DFT results

Compound, Symmetry, System, Functional, Remark, Result, expt.
CaLaAlO4, I4mm, "neutral Ca vacancy, 35-atom cell", DFT (PBEsol), "doubtful: the moment doesn't fit the electron count, so bands are partly filled on this k-mesh", calculated widest gap near the Fermi level 3.306 eV; calculated gap between filled and empty levels 0.000 eV, -
α-quartz SiO2, P3221, "(0001) surface, 7.3 Å film", DFT (PBEsol), -, electron affinity 4.87 eV, "SiO2 (amorphous): electron affinity 0.9 eV (300 K, approximate)"
orthorhombic SrRuO3, "Imma, No. 74", -, DFT (r2SCAN), -, lattice constant a 5.527 Å; lattice constant b 7.812 Å; lattice constant c 5.621 Å, -
trigonal In2GaSbAs2, "P3m1, No. 156", "(11-20)-oriented surface, slab thickness = 6.6 Å", SevenNet-l3i5 (machine-learned potential), -, surface energy 0.43 J/m², -
BiSbSe2Te, R3m, "sheet, 2 layers", DFT (PBEsol), -, calculated smallest direct gap 0.631 eV, "bulk BiSbSe2Te (tetradymite solid solution, R-3m): band gap 0.3 eV (77 K, scanning tunneling spectroscopy)"
hexagonal MoPI, "P6_3mc, No. 186", "iodine-site selenium, Se doping level: 25%", PBE+D3(BJ), -, lattice constant a 3.314 Å; lattice constant c 12.25 Å; mean distance from the doped site to its 3 nearest neighbours 2.549 Å; change in volume per atom -2.340 %, -
monoclinic NaLaHfZrO6, "Cm, No. 8", -, DFT-LDA, doubtful: it includes the strain energy of another functional's geometry, energy of formation -3.57 eV per atom, -
monoclinic ordered Ge0.4Si0.6O2, "C2, No. 5", -, DFT (PBE), -, lattice constant a 10.57 Å; lattice constant b 10.27 Å; lattice constant c 7.925 Å, -
defect chalcopyrite HgIn2Te4, -, "neutral hydrogen interstitial defect, 35 atoms per supercell", DFT (PBEsol), -, largest shift of a host atom 0.388 Å, -
tetragonal Ga8P5N3, "I-4m2, No. 119", -, DFT (PBE), -, calculated band gap 0.00 eV, -
ordered Zr0.5Ti0.5Si, -, "(010) film, ca. 14 Å thick, in the ordered crystal's own setting, outermost Zr sites occupied by Nb", DFT (PBE), -, density of states within about 0.2 eV of the Fermi level 0.559 states/eV per atom, -
rhombohedral GaAlO3, "R-3, No. 148", "(10-11)-oriented surface, slab thickness = 4.1 Å", DFT-LDA, doubtful: it includes the strain energy of another functional's geometry, surface energy 1.63 J/m², -
Pb3ZrTi2O9, Cmm2, "neutral Zr-on-Ti antisite, 30-atom cell, from the pure elements", DFT (PBE), -, defect formation energy -0.54 eV, -
B1 NaH, -, "(110)-oriented surface, slab thickness = 6.8 Å", DFT-LDA, -, surface energy 0.59 J/m², -
Ta2W2GeSi7, Cm, -, DFT (PBEsol), -, energy of formation -0.44 eV per atom, -
Hg2SSe, P3m1, -, DFT (PBE), doubtful: it includes the strain energy of another functional's geometry, energy of formation -0.15 eV per atom, -
A15 Mo3Pt, "Pm-3n, No. 223", "neutral platinum vacancy, 32 atoms per supercell", SCAN, -, density of states within about 0.4 eV of the Fermi level 0.920 states/eV per atom, -
HfSiC2, R3m, "(11-20) surface, 9.8 Å film", HSE06@PBE, -, electron affinity 2.64 eV, -
GaS, -, "Si substituting for Ga in a sheet, 1 in 18", DFT (PBEsol), doubtful, work function 3.96 eV, -
C16 Zr2Ni, I4/mcm, "(101) surface, 4.0 Å film", DFT (r2SCAN), -, density of states within about 0.2 eV of the Fermi level 1.125 states/eV per atom, -
rhombohedral Zr3N2, "R-3c, No. 167", "nitrogen-site oxygen, 1 out of 12", DFT (PBEsol), -, substitution energy -1.73 eV, -
trigonal VNbN2, "P3m1, No. 156", "(11-20)-oriented surface, slab thickness = 6.2 Å", DFT (PBE), doubtful, density of states within about 0.2 eV of the Fermi level 0.393 states/eV per atom, -
monoclinic ordered Ge0.875Si0.125, "C2/m, No. 12", "neutral germanium vacancy (site 4 of 5), 32 atoms per supercell", DFT (PBEsol), -, calculated gap between filled and empty levels 0.000 eV, -
monoclinic ZnWO4, "C2/c, No. 15", "sheet, 1L nanosheet", rVV10, -, electron affinity 4.30 eV, -
trigonal NiCuAl4, "P3m1, No. 156", "aluminum-site mercury (next to 3 Ni), 1 out of 16", PET-OMat-S (machine-learned potential), -, substitution energy 1.25 eV, -
HfSiO4, I41md, -, HSEsol, -, calculated band gap 4.96 eV, HfSiO4 (amorphous): band gap 6.0 eV
HfZrMo2S8, Pm, -, GFN1-xTB (tight binding), doubtful: it relaxed to a cell whose proportions differ from the given one's by over 8%, bulk modulus 51 GPa, -
Ge2N2O, -, "(110) film, ca. 9 Å thick", HSEsol, -, calculated smallest direct gap 3.109 eV, -
cubic CuNi7, "Fm-3m, No. 225", "nickel-site zinc (next to 12 Ni), 1 out of 28", MACE-MPA-0 (machine-learned potential), -, substitution energy -0.41 eV, -
Hf2ZrTiO8, I-4, "neutral Ti-on-Hf antisite (4-fold site), 24-atom cell", DFT (PBE), -, mean outward shift of the defect site's first shell of neighbours -0.162 Å; largest shift of a host atom 0.250 Å, -
YB4, P4/mbm, "(100) surface, 7.1 Å film", DFT (r2SCAN), -, work function 3.67 eV, "YB4 (phase not stated): work function 3.45 eV (1890 K, effective work function, approximate, thermionic emission)"
monoclinic ordered Ge1.5Si1.5N4, "C2, No. 5", "silicon-site indium (site 1 of 2), 1 out of 6", DFT (PBEsol), -, net spin moment of the cell 0.999 μB; largest spin moment on one atom 0.099 μB, -